rhombohedral Pt<sub>3</sub>Ni (R-3m); HSE06; calculated band gap 0.00 eV
cubic Y<sub>2</sub>RuCo (Fm-3m); HSE06; calculated band gap 0.00 eV
monoclinic Mg<sub>3</sub>Tl<sub>2</sub>Ga<sub>3</sub> (C2/m); PBEsol; calculated band gap 0.00 eV
ScAuZnIn (F-43m), (110) surface, 9.4 Å film; HSE06; calculated band gap 0.00 eV
Y3Co2Sn3 (C2/m), (010) surface, 6.5 Å film; HSE06; calculated band gap 0.00 eV
tetragonal Ru<sub>4</sub>Al (I4/m); HSE06; calculated band gap 0.00 eV
Mg5Pd4In4 (I4/m); HSE06; calculated band gap 0.00 eV
tetragonal V<sub>5</sub>Sb<sub>4</sub> (I4/m), (110) surface plane, thickness t = 6.9 Å; optPBE-vdW; calculated band gap 0.00 eV
trigonal Ba<sub>2</sub>SH<sub>2</sub> (P-3m1), (11-20) surface plane, thickness t = 8.9 Å; PBEsol; calculated band gap 2.20 eV
LiNbO3-type LiReO<sub>3</sub>, (11-20) surface plane, thickness t = 7.6 Å; r2SCAN; calculated band gap 0.00 eV
hexagonal Ca<sub>2</sub>RhZn<sub>3</sub> (P6<sub>3</sub>/mmc); r2SCAN+SOC; calculated band gap 0.00 eV
orthorhombic Nb<sub>2</sub>Ni<sub>2</sub>GeSi (Pmc2<sub>1</sub>), (010) surface plane, thickness t = 14.2 Å; r2SCAN+rVV10; calculated band gap 0.00 eV
tetragonal VGeSb (P4/nmm), (100) surface plane, thickness t = 9.0 Å; HSE06; calculated band gap 0.00 eV
orthorhombic HfSn<sub>2</sub>SiO<sub>8</sub> (Immm); PBEsol; calculated band gap 2.04 eV
rhombohedral Rh<sub>4</sub>Co (R-3m), (10-11) surface plane, thickness t = 9.2 Å; PBEsol+DMFT; calculated band gap 0.00 eV
rhombohedral InGa<sub>4</sub>P<sub>4</sub>As (R3m), (11-20) surface plane, thickness t = 7.9 Å; r2SCAN+rVV10; calculated band gap 1.46 eV
orthorhombic NaLiTe (Pnma), (010) surface plane, thickness t = 9.1 Å; r2SCAN; calculated band gap 2.66 eV
cubic Sc<sub>2</sub>RuCo (Fm-3m), (110) surface plane, thickness t = 8.8 Å; AM05; calculated band gap 0.00 eV
trigonal LiCaGaF<sub>6</sub> (P312); sX-LDA; calculated band gap 9.17 eV
B20 cobalt monogermanide (P2<sub>1</sub>3); HSE06; calculated band gap 0.00 eV [experimental value: band gap 0 eV (metallic, no gap)]
Pb2SSe (Fmmm), (010) surface, 15.0 Å film; HSE06; calculated band gap 1.29 eV [experimental value: bulk PbS0.5Se0.5 (alloy, Fm-3m): band gap 0.33 eV (300 K)]
monoclinic Hf<sub>5</sub>Se<sub>8</sub> (C2/m); OFR2; calculated band gap 0.00 eV
hexagonal BaMg<sub>2</sub> (P6<sub>3</sub>/mmc), (10-10) surface plane, thickness t = 17.0 Å; HSE06; calculated band gap 0.00 eV
monoclinic Sc<sub>6</sub>ZnSe<sub>5</sub> (C2/m); HISS; calculated band gap 0.00 eV
orthorhombic LiZnCl<sub>3</sub> (Cmc2<sub>1</sub>); r2SCAN+D3(BJ); calculated band gap 5.01 eV
wurtzite gallium phosphide (P6<sub>3</sub>mc), (11-20) surface plane, thickness t = 3.8 Å; HSE06@PBE; calculated band gap 2.72 eV [experimental value: GaP (wurtzite, P63mc): band gap 2.13 eV (nanostructure, 4 K)]
La2SnI2 (P-3m1); LAK; calculated band gap 0.34 eV
orthorhombic Ta<sub>3</sub>W<sub>2</sub>Mo<sub>3</sub> (Immm), (100) surface plane, thickness t = 6.4 Å; HSE06; calculated band gap 0.00 eV
NbTe2 (P63/mmc), sheet, 3 layers; HISS; calculated band gap 0.00 eV [experimental value: bulk NbTe2 (C2/m): band gap 0 eV (a metal, no gap)]
tetragonal LaPdAuSn<sub>2</sub> (P4/nmm), (100) surface plane, thickness t = 9.2 Å; HSE06; calculated band gap 0.00 eV
ZnCdGe2N4 (Pc); evGW0@PBEsol; calculated band gap 2.58 eV
monoclinic Hf<sub>2</sub>TaS<sub>4</sub>Se<sub>2</sub> (C2/m), atomically thin sheet, 2 layers thick; r2SCAN+SOC; calculated band gap 0.00 eV